At the optB86b-vdW level, Sr2SnS3 (C2/c) (remark: doubtful) shows a hole effective mass (harmonic mean over directions) of 0.560 m_e.

At the EAM (force field) level, monoclinic ZrTiAu$_2$Al$_2$ (C2/m, #12) (remark: doubtful: it relaxed to a cell whose proportions differ from the given one's by over 8%) shows a maximum zone-centre phonon frequency ω$_{max}$ of the modelled cell of 238.9 1/cm.

According to TM, tetragonal LuSi$_2$NbO$_8$ (I-4m2, #119) has a hole effective mass (harmonic mean over directions) of 4.951 m_e.

According to DFT-HSE06, tetragonal TiRh$_2$Zn (P4/mmm, #123) has a formation energy from the elements of -0.97 eV atom⁻¹.

According to DFT (LDA), orthorhombic MoPt (Pmma, #51) (remark: without LO-TO splitting) has a highest phonon wavenumber at q = 0 (without LO–TO splitting) of 236 1/cm.

According to DFT-PBEsol, tetragonal ScNi$_2$P$_2$ (I4/mmm, #139) has a formation energy from the elements of -1.05 eV atom⁻¹.

At the mBEEF level, tetragonal Pt$_2$CuAl (P4/mmm, #123) shows a DOS within ~0.4 eV of E$_F$ of 0.204 states/eV per atom.

At the HISS level, tetragonal WAl$_3$ (P4/mmm, #123) (remark: doubtful) shows a DOS within ~0.2 eV of E$_F$ of 0.284 states/eV per atom and a Fermi-surface average of v$_F$ of 7.651 10⁵ m/s.

According to HSE06+D3(BJ), CdI2-type SiS$_2$ (+2.25% uniaxial deformation along [11-20]) (remark: without LO-TO splitting) has a highest phonon wavenumber at q = 0 (without LO–TO splitting) of 591 1/cm. Experimentally, unstrained SiS2 (bulk chain structure of edge-sharing tetrahedra, Ibam) has a highest zone-centre phonon of 630 cm⁻¹ (Raman).

At the MACE-MPA-0 (machine-learned potential) level, tetragonal Y$_2$CoNiB$_2$N$_2$ (P-4m2, #115) shows a second-order elastic constant C$_{44}$ of 95.84 GPa, a ν (Hill average) of 0.276, a polycrystalline longitudinal sound velocity of 7.026 km/s, a transverse wave speed c$_T$ in a polycrystalline solid of 3.909 km/s and a Debye temperature (elastic) of 576.8 K.

According to DFT-PBEsol, MnMo<sub>2</sub>Pt<sub>4</sub>V (Cmmm, no. 65) has a DOS within ~0.2 eV of E$_F$ of 0.779 states/eV per atom, a spin polarization near E$_F$ of 9.30 %, a shear modulus (VRH average) of 145.5 GPa, an isotropic Young's modulus in the Voigt–Reuss–Hill (VRH) scheme of 370.3 GPa, a maximum local spin moment of 2.861 μB and a ν (Hill average) of 0.272.

According to DFT-r2SCAN, MgTl2SeSTe2 (No. 1) has a density of 5.804 g/cc, a mean distance to the closest neighbouring atom of 2.628 Å, a lattice parameter a of 6.080 Å, a unit-cell parameter b of 6.230 Å, a c-axis length of 7.391 Å and an average of the 4 shortest interatomic distances from the Tl site of 2.753 Å.